Simulation summary

| compound | symmetry | case | functional | calculated smallest direct gap [eV] | measured |
|---|---|---|---|---|---|
| Cs2Sr2PBi | P4mm | +3% biaxial strain in the (100) plane, other dimensions held | HSE12 | 1.482 | - |
| Ba4PI4Br | C2/m | +0.8% biaxial strain in the (100) plane | HSE06 hybrid DFT | 2.431 | - |
| Al3N2P | Imm2 | biaxially strained by -1.6% in the (001) plane | HSE06 hybrid DFT | 0.300 | - |
| Sc2GaAlN4 | P4/mmm | at 7.5 GPa | M08-HX | 4.741 | - |
| Zr2Pt2GaBi | I-42d | - | r2SCAN+rVV10 | 1.089 | - |
| KNa2BiBr6 | R3 | - | DD-PBE0 | 5.672 | - |
| Cd2Be4S5Se | R3m | - | HSE06 hybrid DFT | 2.925 | - |
| bismuth selenochloride | R3m | - | MGGAC | 2.049 | - |
| Zn2SnSiSbP3 | P1 | - | HSE06 hybrid DFT | 1.477 | - |
| Ga3AlN4 | Amm2 | ε_[001] = -1.5%, uniaxial | DD-PBE0 | 3.676 | Ga3AlN4 (alloy, P63mc): band gap = 3.95 eV (film, 106 nm, 300 K, spectroscopic ellipsometry) |
| KTaO3 | Pm-3m | +1.2% shear strain between [110] and [001] | r2SCAN0 | 5.202 | unstrained KTaO3 (Pm-3m): smallest direct gap = 4.35 eV (single crystal, spectroscopic ellipsometry) |
| FeIn3 | P4_2/mnm | - | r2SCAN+rVV10 | 0.560 | - |
| LaBiO4 | I4_1/a | constrained to the LaSbO4 lattice | r2SCAN meta-GGA | 1.821 | - |
| Ge4RuP4 | P1 | (001)-plane biaxial strain: +3%, cell clamped out of plane | DD-r2SCANH | 1.561 | - |
| MgHgZnCdTe4 | Cm | - | HSE06 hybrid DFT | 1.367 | - |
| CdSnSiO5 | C2/c | ε_[001] = -1.6%, uniaxial | HSEsol | 4.151 | - |
| K2ZnSe2 | Ibam | constrained to the K2ZnTe2 lattice | TM | 1.805 | - |
| orthorhombic tin monosulfide | Pnma | ε_[001] = -1%, uniaxial | HSE06 hybrid DFT | 1.715 | unstrained SnS (alpha-SnS, orthorhombic Pnma): smallest direct gap = 1.3 eV (single crystal, 300 K, spectroscopic ellipsometry) |
| Sc2SSe2 | Immm | P = 3 GPa | HSE12 | 2.065 | - |
| RbAgTe | P-6m2 | constrained to the CsAgTe lattice | ωB97X | 5.055 | - |
| cuprite cuprous oxide | - | ε_[111] = +1.5%, uniaxial | HSE06 hybrid DFT | 2.037 | unstrained Cu2O (Pn-3m): band gap = 2.2 eV (direct) |
| GaAsS4 | I-4 | - | DFT-LDA | 1.968 | - |
| magnesium silicon nitride | P3m1 | constrained to the MgGeN2 lattice | r2SCAN meta-GGA | 1.563 | MgSiN2 (Pna21): smallest direct gap = 6.35 eV (film, optical transmittance) |
| Li4ZrS4 | I-42m | - | r2SCAN meta-GGA | 3.689 | - |